compound & symmetry & case & measured & theory & remark & result \\
\hline
calcium vanadium oxide CaVO$_{2}$ & R-3m & - & - & DFT-HSE06 & - & computed electronic band gap 3.28 eV \\
indium chromium oxide In$_{2}$CrO$_{5}$ & Pnma & - & - & r2SCAN+U & - & ρ$_{calc}$ 6.52 g/cm3; E$_{hull}$ (compound itself excluded from the hull) 40 meV/atom \\
silver aluminum titanium oxide AgAlTi$_{2}$O$_{6}$ & P-3m1 & - & - & DFT-r2SCAN & - & formation energy from the elements -2.60 eV per atom \\
Rh2FeAl & P4/mmm & - & - & DFT-r2SCAN & - & compression modulus 215 GPa \\
calcium tin sulfide Ca$_{2}$SnS$_{4}$ & I-4 & (121) slab & - & r2SCAN+rVV10 & - & specific surface energy 0.51 J/m² \\
intermetallic Co$_{3}$Pd$_{5}$ & P4/mmm & - & - & DFT-r2SCAN & - & compression modulus 189 GPa \\
ordered Rb$_{0.5}$Li$_{0.5}$Cl & P3$_{1}$21 & - & - & DFT-r2SCAN & - & computed smallest direct gap 5.90 eV \\
NiAuO2(NO3) & C2 & - & - & r2SCAN+rVV10 & the magnetic order is undecided & magnetic moment 0.08 μ_B/atom \\
Ba$_{2}$Mn$_{2}$BeAs$_{2}$Te$_{2}$ & P-4m2 & - & - & r2SCAN+rVV10 & - & largest atom-resolved magnetic moment 3.92 Bohr magnetons; magnetization 0.00 T; min(E$_{non}$-FM) − E$_{FM}$ -453 meV per magnetic atom \\
MoFe3Al6Si2 & P4/mmm & - & - & DFT-r2SCAN & - & magnetic moment 0.00 μ_B/atom \\
(010) orthorhombic CrB surface & - & - & - & DFT-r2SCAN & - & specific surface energy 2.91 J/m² \\
TiSe & P4/nmm & - & TiSe (P63/mmc): volume 17.06 Å³/atom (diffraction); TiSe (phase not stated): formation enthalpy -222 kJ/mol (298.15 K, provisional value, uncertainty 42 kJ/mol, phase homogeneity range uncertain, calorimetry) & the learned potential PET-MAD, at its own relaxed structure and not DFT's & - & volume V after geometry optimisation with a machine-learned force field 24.72 Å³/atom; MLIP formation energy (MLIP-relaxed structures) -0.990 eV per atom; ΔE$_{MLIP}$ vs. competing phases (all phases MLIP-relaxed) 317 meV/atom \\
V$_{3}$BN$_{4}$ & P6$_{3}$mc & - & - & DFT-r2SCAN & - & compression modulus 338 GPa \\
Sr$_{2}$TiSiO$_{6}$ & P2$_{1}$2$_{1}$2$_{1}$ & - & - & DFT-r2SCAN & - & formation energy from the elements -3.31 eV per atom \\
scandium indium nitride ScIn$_{2}$N$_{3}$ & Pnma & spin polarisation off & - & DFT-r2SCAN & - & cell volume per atom 13.8 Å³/atom \\
bismuth vanadium oxide Bi$_{2}$VO$_{4}$ & P2/m & - & - & r2SCAN+U+rVV10 & - & cell volume per atom 17.5 Å³/atom \\
potassium titanium telluride K$_{5}$Ti$_{6}$Te$_{12}$ & C2/m & (110) slab & - & r2SCAN+rVV10 & perhaps lowered by a distortion & specific surface energy 0.36 J/m² \\
FeBe3 & Pmmn & - & - & DFT-r2SCAN & - & ρ$_{calc}$ 4.16 g/cm3; E$_{hull}$ (compound itself excluded from the hull) 91 meV/atom; atomisation energy per atom 4.10 eV per atom; DOS at the Fermi level 0.17 per eV per atom \\
cadmium cobalt chromium sulfide Cd$_{7}$CoCr$_{22}$S$_{40}$ & Cm & - & - & DFT-r2SCAN & - & formation energy from the elements -0.98 eV per atom \\
Au4TaF5 & P21/m & no spin & - & DFT-r2SCAN & - & cell volume per atom 17.5 Å³/atom \\
(100) Cs$_{5}$Bi$_{3}$Br$_{10}$F$_{4}$ surface & Fm-3m & - & - & DFT-r2SCAN & perhaps lowered by a distortion & specific surface energy 0.17 J/m² \\
Co$_{2}$O(PO$_{4}$) & P4$_{1}$22 & - & - & DFT-r2SCAN & - & magnetic moment 0.00 μ_B/atom \\
PdIn$_{2}$GeTe$_{5}$ & P6$_{3}$/mmc & - & - & r2SCAN+rVV10 & - & cell volume per atom 33.1 Å³/atom \\
CuHgPCl & C2/m & - & - & r2SCAN+rVV10 & - & formation energy from the elements -0.17 eV per atom \\
magnesium oxide Mg$_{5}$O$_{3}$ & R-3m & - & - & DFT-r2SCAN & - & formation energy from the elements -2.10 eV per atom \\
titanium ruthenium boride TiRu$_{3}$B$_{2}$ & Pm & - & - & DFT-r2SCAN & - & magnetic moment 0.06 μ_B/atom \\
Mg4Fe9Cu2Cd3Al10 & Pmmm & - & - & r2SCAN+rVV10 & - & cell volume per atom 14.4 Å³/atom \\
CdZnGe$_{2}$P$_{4}$ & I-4 & light: 520, lifetime: 1, gap: HSE06, bands: semilocal & - & AMSET (on r2SCAN's bands) & - & electron mobility in the cell 866.2 cm²/(V s); μ$_{h}$ in the photovoltaic cell 299.4 cm²/(V s) \\
TiTa$_{2}$Fe$_{4}$IrSn$_{3}$ & I-4m2 & double counting: fixed, bands: r2scan, kelvin: 600 & - & r2SCAN+DMFT at 600 K with a fixed double counting, paramagnetic & - & computed paramagnetic-phase band gap from dynamical mean-field theory 0.0 eV; largest dynamically screened local magnetic moment along a single axis in the paramagnetic phase (DMFT) 0.63 Bohr magnetons; largest DMFT instantaneous on-site magnetic moment (z component) 1.74 Bohr magnetons \\
Ba2Ru2O7 & Ima2 & - & - & DFT-r2SCAN & - & ρ$_{calc}$ 6.31 g/cm3; E$_{hull}$ (compound itself excluded from the hull) 91 meV/atom; atomisation energy per atom 5.18 eV per atom \\
VSiF$_{7}$ & P1 & - & - & r2SCAN+U+rVV10 & - & cell volume per atom 13.4 Å³/atom \\
molybdenum nickel phosphide MoNi$_{3}$P$_{5}$ & Pmn2$_{1}$ & - & - & r2SCAN+rVV10 & - & cell volume per atom 13.2 Å³/atom \\